Simulation summary

Q: What does GAM give for V2Sn in No. 139 (+2% biaxial strain in the (100) plane)?
A: The electronic density of states near the Fermi level (within about 0.2 eV) is 0.713 states/eV per atom, the Fermi velocity averaged over the Fermi surface is 3.257 10⁵ m/s, the strain energy is 9.184 meV/atom and the mean in-plane stress (negative in compression) is 5.046 GPa.

Q: What does DFT (PBEsol) give for Zr4GeSi in No. 97?
A: The electronic density of states near the Fermi level (within about 0.2 eV) is 0.509 states/eV per atom, the GH is 91.24 GPa, the E_Hill is 222.4 GPa, the C11 is 232.0 GPa, the C12 is 75.04 GPa and the C13 is 82.48 GPa.

Task: estimate the HISS result for SrLaIr4 in No. 216.
Answer: computed Eg 0.00 eV

Q: What does HISS give for Na3Li3H4At2 in No. 21 (remark: doubtful: it includes the strain energy of another functional's geometry)?
A: The enthalpy of mixing ΔH_mix from the I4/mmm end members Na3H2At and Li3H2At is 1.034 meV/atom.

Q: What does DFT (PBEsol) give for MgZn2CdTeSSe2 in Pm?
A: The mean atomic volume is 25.2 Å^3/atom.

Q: What does DFT (r2SCAN) give for K3Cu2AgC6 in No. 12?
A: The mean atomic volume is 22.8 Å^3/atom.

Q: What does PBEsol on HSE06 bands+SOC give for MgScIrSn in No. 216?
A: The isotropically averaged electron mobility μe at 300 K is 21.60 cm2/V·s.

Task: estimate the DFT (r2SCAN) result for MnPd2Pb in Fm-3m.
Answer: mass per unit volume 11.42 g cm⁻³, average nearest-neighbor distance 2.820 Å, a-axis length 6.513 Å and average nearest-neighbor distance at the 8-coordinate Pb site 2.820 Å

Task: estimate the HISS+SOC result for Y2SiMoO8 in No. 82 (-1.2% biaxial strain in the (001) plane).
Answer: computed lowest direct band-gap energy E_dir 4.594 eV

Q: What does LC-ωPBE give for Hf2N2Se in No. 164?
A: The computed lowest direct band-gap energy E_dir is 7.480 eV.

Task: estimate the DFT (r2SCAN) result for MgCd2SeTe2 in Cm (at 8 GPa).
Answer: lowest zone-centre optic mode frequency (negative when imaginary) 18.11 cm-1

Task: estimate the hybrid DFT (HSE06) result for HfIr2Si2 in I4/mmm.
Answer: C33 432.5 GPa, C44 92.32 GPa, Hill-averaged Poisson ratio 0.288, vL (polycrystal) 5.419 km s⁻¹, transverse elastic wave velocity in the polycrystal 2.955 km s⁻¹ and elastic-constant Debye temperature TD 396.0 K

Q: What does SG4 give for Mo3Co3Al2 in No. 155 (at 4 GPa)?
A: The mean atomic volume is 12.9 Å^3/atom.

Q: What does DFT (PBEsol) give for Co4Ni4AsP3 in No. 107?
A: The ω_max(Γ) of the simulation cell is 474.8 cm-1 and the enthalpy of mixing ΔH_mix from the P4/nmm end members CoNiP and CoNiAs is 8.423 meV/atom.

Task: estimate the SevenNet-0 (machine-learned potential) result for TiCu2Al in No. 216.
Answer: mean atomic volume 13.8 Å^3/atom
When TiCu2Al (Fm-3m) is measured, the volume is 13.66 Å³/atom (diffraction).

Task: estimate the DFT (r2SCAN) result for RhAsSe in P213 (remark: without LO-TO splitting).
Answer: top zone-centre optical mode 274 cm-1

Q: What does LDA (VWN) give for In2AlGaP3As in No. 8?
A: The computed Eg is 0.77 eV.

Q: What does DFT (PBEsol) give for ruthenium dioxide in No. 136 (-1.5% biaxial strain in the (001) plane)?
A: The mean atomic volume is 10.1 Å^3/atom.
Measurements on unstrained RuO2 (P42/mnm) find a volume of 10.46 Å³/atom (diffraction).

Task: estimate the DFT (PBEsol) result for Mo6SnPt in No. 200.
Answer: mean atomic volume 15.7 Å^3/atom

Q: What does hybrid DFT (HSE06) give for chalcostibite CuSbS2 in Pnma?
A: The a-axis length is 6.066 Å, the unit-cell parameter b is 3.806 Å, the cell parameter along the c axis is 14.58 Å, the mass per unit volume is 4.921 g cm⁻³, the average nearest-neighbor distance is 2.350 Å and the shortest center-to-vertex distance in the S coordination polyhedron is 2.318 Å.
As measured, it has a = 6.016, b = 3.797, c = 14.499 Å (powder XRD, on the paper's own axes) and a density of 4.95 g/cm³ (chalcostibite, natural mineral).

Task: estimate the BEEF-vdW result for Cs2SN2 in No. 166.
Answer: electron effective mass m* 1.48 m₀

Q: What does DFT (PBEsol) give for NaLiHfF6 in No. 149?
A: The computed lowest direct band-gap energy E_dir is 7.684 eV.

Task: estimate the TPSS result for Ca2ZnSSe2 in No. 36 (remark: doubtful: it includes the strain energy of another functional's geometry).
Answer: formation enthalpy -1.55 eV atom⁻¹

Task: estimate the WC result for calcium fluoride in No. 225 (-0.75% uniaxial strain along [110]).
Answer: strain energy 0.350 meV/atom and uniaxial stress (tension positive) -0.744 GPa